Simulation summary

Q: What does DFT (r2SCAN) give for Ag1 Bi2 Fe1 S5 (P2/m)?
A: The largest atomic moment is 3.37 μB, the magnetisation is 0.00 T and the lead of parallel spins over the best other order is -429 meV per magnetic atom.

Experimentally, BeAl2O4 (Pnma) has a band gap of 9.0 eV (single crystal, 300 K, estimate from VUV reflection and luminescence excitation spectra). Experimentally, BeAl2O4 (chrysoberyl, Pnma) has a density of 3.75 g/cm³ (from specific gravity).
Task: estimate the hybrid DFT (HSE06) result for beryllium aluminium oxide (BeAl2O4) (P-3m1).
Answer: calculated least direct gap 8.41 eV, density 3.69 g/cm³ and energy above competing phases 59 meV/atom

Q: What does DFT (r2SCAN) give for caesium dicyanamide (CsC2N3) (P-62m)?
A: The magnetic moment is 0.00 μB/atom.

In experiments on Hf (P63/mmc), the work function is 3.6 eV (Richardson value, thermionic emission).
Q: What does DFT (PBE) give for the (11-20) surface of hcp Hf (P63/mmc)?
A: The work function is 3.15 eV.

In the lab, AlPO4 (P3221) shows a volume of 12.88 Å³/atom (298 K, diffraction). In the lab, AlPO4 (phase not stated) shows a formation enthalpy of -2.9949 eV/atom (single crystal, 298 K).
Q: What does RPBE give for AlPO4 (Fddd) (compare: structure)?
A: The volume in RPBE is 21.86 Å³ per atom and the formation energy in RPBE is -2.487 eV per atom.

Task: estimate the HSEsol result for Ba1 Cl6 Pb2 (Pnma).
Answer: calculated least direct gap 4.99 eV, density 5.31 g/cm³ and energy above competing phases 13 meV/atom

As measured, ZrMo2O8 (monoclinic, C2/c) has a density of 4.771 g/cm³ (powder, X-ray density, X-ray diffraction).
Q: What does r2SCAN+rVV10 give for zirconium(IV) molybdate (ZrMo2O8) (P-3m1)?
A: The density is 4.07 g/cm³, the energy above competing phases is 33 meV/atom and the cohesive energy is 6.24 eV/atom.

Task: estimate the DFT (r2SCAN) result for Cs1 O8 Os1 P2 (P-3).
Answer: calculated least direct gap 1.20 eV

Task: estimate the hybrid DFT (HSE06) result for Cs2TeBr2F4 (I4/mmm).
Answer: calculated band gap 3.31 eV

Measurements on MnU2N3 (Immm) find a density of 12.587 g/cm³ (from lattice constants).
Task: estimate the DFT (r2SCAN) result for MnU2N3 (Immm).
Answer: density 12.26 g/cm³, energy above competing phases 2 meV/atom, cohesive energy 6.14 eV/atom and states at Fermi level 0.53 per eV per atom

Task: estimate the DFT (PBE) result for Na2TiAs2 (Ibam).
Answer: volume 26.1 Å³/atom

Task: estimate the r2SCAN+rVV10 result for Co3 Fe3 Ge2 (P-4m2).
Answer: largest atomic moment 2.94 μB, magnetisation 1.44 T, size of the spin polarisation at Fermi level 34 % and lead of parallel spins over the best other order 220 meV per magnetic atom

Q: What does r2SCAN+rVV10 give for strontium chloride fluoride (SrClF) (R-3m)?
A: The formation energy is -3.53 eV/atom.

Task: estimate the r2SCAN+rVV10 result for Ca1 Ir1 O6 Re1 (P2_1).
Answer: formation energy -1.86 eV/atom

Experiment gives Li3BN2 (phase not stated) a formation enthalpy of -534.5 kJ/mol (298 K, oxide melt solution calorimetry).
Task: estimate the DFT (r2SCAN) result for monoclinic lithium boronitride.
Answer: formation energy -0.96 eV/atom

Q: What does DFT (r2SCAN) give for Cl2 Mg1 O1 Pb1 (C2/m)?
A: The volume is 20.3 Å³/atom.